Ag2ScInS4 [I-4, no. 82] was studied in DFT-r2SCAN (remark: without LO-TO splitting), where its highest Γ-point phonon frequency equals 349 1/cm.
Within r2SCAN+U, Ge2VO6 [C2/c, no. 15] (remark: without LO-TO splitting) is found to have a highest Γ-point phonon frequency of 983 1/cm.
Within DFT-r2SCAN, PbSb2O6-type strontium metaantimonate (remark: without LO-TO splitting) is found to have a highest Γ-point phonon frequency of 665 1/cm.
Within DFT-r2SCAN, gallium orthovanadate [C2/m, no. 12] (remark: without LO-TO splitting) is found to have a highest Γ-point phonon frequency of 963 1/cm.
ZnNi2O3(O2) [Pmmn, no. 59] was studied in r2SCAN+U+rVV10 (remark: has imaginary modes; without LO-TO splitting), where its highest Γ-point phonon frequency equals 1173 1/cm.
lead disulfide [Pa-3, no. 205] was studied in r2SCAN+rVV10 (remark: has imaginary modes; without LO-TO splitting), where its highest Γ-point phonon frequency equals 489 1/cm.
Experiment gives TeO2 (alpha-TeO2 tetragonal, P41212) a highest zone-centre phonon of 784 cm⁻¹ (single crystal, polarized Raman). Within r2SCAN+rVV10, tellurium(IV) oxide [Pmc2_1, no. 26] (remark: has imaginary modes; without LO-TO splitting) is found to have a highest Γ-point phonon frequency of 790 1/cm.
germanium(II) sulfide [Pmma, no. 51] was studied in r2SCAN+rVV10 (remark: has imaginary modes; without LO-TO splitting), where its highest Γ-point phonon frequency equals 429 1/cm.
PdGeTeO6 [P-31c, no. 163] was studied in DFT-r2SCAN (remark: without LO-TO splitting), where its highest Γ-point phonon frequency equals 702 1/cm.
Ga4TeSe3 [P6_3mc, no. 186] was studied in r2SCAN+rVV10 (remark: without LO-TO splitting), where its highest Γ-point phonon frequency equals 303 1/cm.
cobalt hydroxide phosphate [Pnnm, no. 58] was studied in r2SCAN+U (remark: without LO-TO splitting), where its highest Γ-point phonon frequency equals 3766 1/cm.
Na5Nd4Ge4O16F [I-4, no. 82] was studied in DFT-r2SCAN (remark: without LO-TO splitting), where its highest Γ-point phonon frequency equals 810 1/cm.
Within r2SCAN+U, AgFeCr2O8 [P-3m1, no. 164] (remark: has imaginary modes; without LO-TO splitting) is found to have a highest Γ-point phonon frequency of 1024 1/cm.
Within DFT-r2SCAN, KNaEuNbO5 [P4/nmm] (remark: without LO-TO splitting) is found to have a highest Γ-point phonon frequency of 803 1/cm.
Within DFT-r2SCAN, α-copper(II) diphosphate (remark: without LO-TO splitting) is found to have a highest Γ-point phonon frequency of 1190 1/cm.
RbDy(SO4)2 [Pnna] was studied in DFT-r2SCAN (remark: without LO-TO splitting), where its highest Γ-point phonon frequency equals 1213 1/cm.
Within r2SCAN+rVV10, Ba2HOAt [C2/m, no. 12] (remark: without LO-TO splitting) is found to have a highest Γ-point phonon frequency of 909 1/cm.
Within r2SCAN+rVV10, Ga2AlTe3 [C2/m] (remark: without LO-TO splitting) is found to have a highest Γ-point phonon frequency of 379 1/cm.
Experiment gives NiMoO4 (C2/m) a highest zone-centre phonon of 961.7 cm⁻¹ (single crystal, 295 K, Raman spectroscopy). Within r2SCAN+U, nickel(II) molybdate [Cmcm, no. 63] (remark: without LO-TO splitting) is found to have a highest Γ-point phonon frequency of 953 1/cm.
TiMnIrSi [F-43m, no. 216] was studied in DFT-r2SCAN (remark: without LO-TO splitting), where its highest Γ-point phonon frequency equals 313 1/cm.
Ag2PbGeS4 [Ama2] was studied in DFT-r2SCAN (remark: without LO-TO splitting), where its highest Γ-point phonon frequency equals 385 1/cm.
Within DFT-r2SCAN, KY2CuS4 [Cmcm, no. 63] (remark: without LO-TO splitting) is found to have a highest Γ-point phonon frequency of 338 1/cm.
Within r2SCAN+rVV10, SrCuBi [P6_3/mmc, no. 194] (remark: without LO-TO splitting) is found to have a highest Γ-point phonon frequency of 165 1/cm.
Within r2SCAN+U, Mg14NiCoO16 [Pmmm, no. 47] (remark: without LO-TO splitting) is found to have a highest Γ-point phonon frequency of 630 1/cm.